Computed values

When Cu2ZnSiS4 in Pc is calculated with r2SCAN meta-GGA, the ε$_{elec}$ from r2SCAN is 6.74. When In2TeSe2 in Cc is calculated with r2SCAN meta-GGA, the ε$_{elec}$ from r2SCAN is 8.50. When Na$_2$WTe$_4$O$_{12}$ in C2/c, no. 15 is calculated with r2SCAN meta-GGA, the ε$_{elec}$ from r2SCAN is 4.52. We ran r2SCAN meta-GGA on Y2(CN2)3 in C2/m and found that its ε$_{elec}$ from r2SCAN is 4.21. We ran r2SCAN meta-GGA on lithium dysprosium double tungstate in P2/c, no. 13 and found that its ε$_{elec}$ from r2SCAN is 4.07. When Mg$_2$Zn$_3$SeS$_4$ in Imm2, no. 44 is calculated with r2SCAN meta-GGA, the ε$_{elec}$ from r2SCAN is 4.85. When neodymium tantalate in C2/c, no. 15 is calculated with r2SCAN meta-GGA, the ε$_{elec}$ from r2SCAN is 4.29. When NdTaO4 (C2/c) is measured, the electronic permittivity is 4.57 (M-type fergusonite, I2/a, ceramic, 300 K, infrared reflectivity fit). We ran r2SCAN meta-GGA on kyawthuite (bismuth antimonate) and found that its ε$_{elec}$ from r2SCAN is 4.97. When C$_2$H$_2$N$_6$ in P2$_1$/c, no. 14 is calculated with r2SCAN meta-GGA, the ε$_{elec}$ from r2SCAN is 2.63. We ran r2SCAN meta-GGA on AgNbO3 in C2/m and found that its ε$_{elec}$ from r2SCAN is 4.99. We ran r2SCAN meta-GGA on AgCd$_2$GaS$_4$ in I$\bar{4}$2m, no. 121 and found that its ε$_{elec}$ from r2SCAN is 5.80. When Mg2V2O7 in P-1 is calculated with r2SCAN meta-GGA, the ε$_{elec}$ from r2SCAN is 3.76. We ran r2SCAN meta-GGA on Ag$_2$Ti$_4$O$_9$ in C2/m, no. 12 and found that its ε$_{elec}$ from r2SCAN is 5.36. When Bi2ZnO5 in Pbca is calculated with r2SCAN meta-GGA, the ε$_{elec}$ from r2SCAN is 6.21. We ran r2SCAN meta-GGA on Ra$_3$SiO$_5$ in I4/mcm, no. 140 and found that its ε$_{elec}$ from r2SCAN is 3.58. We ran r2SCAN meta-GGA on TaBO4 in I41/amd and found that its ε$_{elec}$ from r2SCAN is 4.78.